Computed values

vacancy-ordered double perovskite Rb2PtCl6 (Fm-3m) by DD-r²SCANH => calculated band gap 4.9 eV
Al3PAs2 (I-4m2), +1% biaxial strain in the (001) plane by DFT-HSE06 => calculated band gap 2.1 eV
ordered Mg₀.₂Zn₀.₈Se₀.₈Te₀.₂ (#44), on the lattice of CdZn4Se4Te by DFT-PBEsol => calculated band gap 1.0 eV
AlAsO4 (P21) by DFT-PBEsol => calculated band gap 4.2 eV
CdI2-type HfS₂, -3% uniaxial strain along [11-20] by QSGW => calculated band gap 2.0 eV; vs experiment: unstrained HfS2 (1T octahedral layered, P-3m1): band gap 1.96 eV
SrSO₄ (#141), on the lattice of CaSO4 by HSEsol => calculated band gap 8.4 eV
Ag₂In (#63), -0.75% biaxial strain in the (001) plane by v2-sregTM => calculated band gap 0.0 eV
CdIn2SiAs4 (I-42m) by r²SCAN+rVV10 => calculated band gap 0.7 eV
Ba₂PdCuP₂ (#187) by HISS => calculated band gap 0.0 eV
ordered Sn₀.₂₅Ge₀.₅Si₀.₂₅S₂ (#81), on the lattice of SnGe2SiSe8 by HISS => calculated band gap 4.1 eV
black orthorhombic CsPbI₃, +0.5% biaxial strain in the (001) plane by DD-RSH-CAM => calculated band gap 3.8 eV
Ca₂MgNBi (#123) by DFT-HSE06 => calculated band gap 0.0 eV